Calculated properties

In experiments on unstrained Si3N4 (P31c), the optical gap is 5.6 eV (powder, diffuse reflectance edge). HSE06@PBE gives alpha-Si3N4 [P31c] (-1.6% biaxial strain in the (10-10) plane) a theoretical direct band gap of 5.988 eV. PBE predicts that orthorhombic MgPb$_{2}$S$_{2}$Se [Immm, orthorhombic] (-1.2% equibiaxial strain in (001)) has a theoretical direct band gap of 1.227 eV. PBEsol predicts that a 2D sheet of Bi$_{3}$SbTe$_{6}$ (isotropic in-plane strain of -2.4%) has an E$_{strained}$ − E$_{unstrained}$ of 9.190 meV/atom and an average in-plane stress (tensile positive) of -1.907 N/m. In experiments on MgZn2O3 (alloy, P63mc), the band gap is 3.99 eV (film, optical transmission). PBEsol predicts that trigonal MgZn$_{2}$O$_{3}$ [P$\bar{3}$m1, trigonal] has a theoretical direct band gap of 1.833 eV. LDA gives rhombohedral HfSi$_{4}$CGe$_{4}$ [R3m, rhombohedral] a mean atomic volume of 18.9 Å³/atom. rev-vdW-DF2 gives PbGe2C [P3m1] (-3% biaxial strain in the (0001) plane) a strain perpendicular to the (0001) plane of 1.526 %. HSE06 predicts that a 2D sheet of titanium(IV) selenide (cell parameters taken from SnSe$_{2}$) has a theoretical direct band gap of 0.999 eV. PBE0 predicts that orthorhombic In$_{2}$Al$_{2}$AsPSb$_{2}$ [Pmm2, orthorhombic] has a theoretical band-gap energy of 1.43 eV.